First-principles data

In3Ga3AlAs7 (No. 160)
functional: DFT (r2SCAN)
atomic volume: 25.2 A^3/atom

Pb4CdTe5 (No. 87)
functional: PET-OMat-S (machine-learned potential)
atomic volume: 34.1 A^3/atom

CaF2 (Fm-3m), started as fluorite
functional: DFT (LDA)
atomic volume: 12.5 A^3/atom
experimental value: volume 13.59 Å³/atom (diffraction)

In2Ga3P3TeSe2 (No. 25)
functional: DFT (LDA)
atomic volume: 24.1 A^3/atom

SrLaPd6Au4 (No. 71)
functional: DFT (PBEsol)
atomic volume: 19.0 A^3/atom

ZrS2 (No. 11)
functional: SCAN
atomic volume: 20.4 A^3/atom

Hf2Ti2SSe7 (No. 156)
functional: optB86b-vdW
atomic volume: 22.8 A^3/atom

Cs2KRbSe2 (No. 115)
functional: HISS
atomic volume: 45.5 A^3/atom

PdIn2 (No. 166)
functional: PET-MAD-S 1.6 (machine-learned potential)
atomic volume: 20.9 A^3/atom

AuIn2 (No. 140)
functional: SevenNet-0 (machine-learned potential)
atomic volume: 23.6 A^3/atom
experimental value: AuIn2 (Fm-3m): volume 22.91 Å³/atom (diffraction)

Rb2TiCl2I4 (C2/m)
functional: PET-OMat-S (machine-learned potential)
atomic volume: 39.4 A^3/atom

Zn5Hg2S6Se (No. 44)
functional: DFT (PBEsol)
atomic volume: 21.3 A^3/atom

Mg2Sc2Ir4B (No. 139)
functional: DFT (PBEsol)
atomic volume: 14.9 A^3/atom

CdIn2GeSbAs3 (No. 8), uniaxial strain ∥ [010]: -0.75%
functional: DFT (r2SCAN)
atomic volume: 28.3 A^3/atom

KBrF2 (No. 194)
functional: DFT (PBEsol)
atomic volume: 23.8 A^3/atom

2H-AgAlO2
functional: MACE-MPA-0 (machine-learned potential)
atomic volume: 11.5 A^3/atom
experimental value: volume 11.09 Å³/atom (diffraction)

Ag4Al (Immm), at 15 GPa
functional: WC
atomic volume: 14.9 A^3/atom

Sr3PbSe4 (No. 123), biaxial ε_∥ = +0.5%, (001) plane
functional: DFT (PBEsol)
atomic volume: 29.7 A^3/atom

LaScPt2 (No. 38)
functional: BEEF-vdW
atomic volume: 22.7 A^3/atom

HfTa3Nb4 (P4/mmm)
functional: HISS
atomic volume: 18.5 A^3/atom

MgBeZn4Se6 (No. 156)
functional: PBEsol+U
atomic volume: 21.5 A^3/atom

CaPtAu2 (P4/mmm)
functional: rev-vdW-DF2
atomic volume: 18.2 A^3/atom

3R-TaSe2 (No. 160), at a pressure of 6 GPa
functional: rev-vdW-DF2
atomic volume: 19.9 A^3/atom
experimental value: TaSe2 (P63/mmc) at ambient pressure: volume 21.75 Å³/atom (diffraction)

Na3Bi2SbTe6 (C2/m)
functional: DFT (PBEsol)
remark: doubtful: it relaxed to a cell whose proportions differ from the given one's by over 8%
atomic volume: 31.7 A^3/atom

Pb5GeSn4 (No. 119), at a pressure of 4 GPa
functional: r2SCAN+rVV10
atomic volume: 33.7 A^3/atom

CaBe5P4 (No. 164)
functional: DFT (PBEsol)
atomic volume: 13.8 A^3/atom

Sr2Zn2In2GaSn3 (No. 5)
functional: rev-vdW-DF2
atomic volume: 27.2 A^3/atom

IrN2 (No. 14), biaxial ε_∥ = +1.2%, (010) plane
functional: r2SCAN+D3(BJ)-ATM
atomic volume: 9.3 A^3/atom

NbO2 (P63/mmc)
functional: HSE06+D3(BJ)
atomic volume: 11.8 A^3/atom
experimental value: NbO2 (I41/a): volume 11.68 Å³/atom (diffraction)

BaPtZn (No. 187)
functional: PET-MAD-S 1.6 (machine-learned potential)
atomic volume: 25.9 A^3/atom

Cd2SeTe (R3m), +1% uniaxial strain along [0001]
functional: DFT (r2SCAN)
atomic volume: 32.1 A^3/atom

SrYAl4 (F-43m), -1% biaxial strain in the (110) plane
functional: r2SCAN+SOC
atomic volume: 21.3 A^3/atom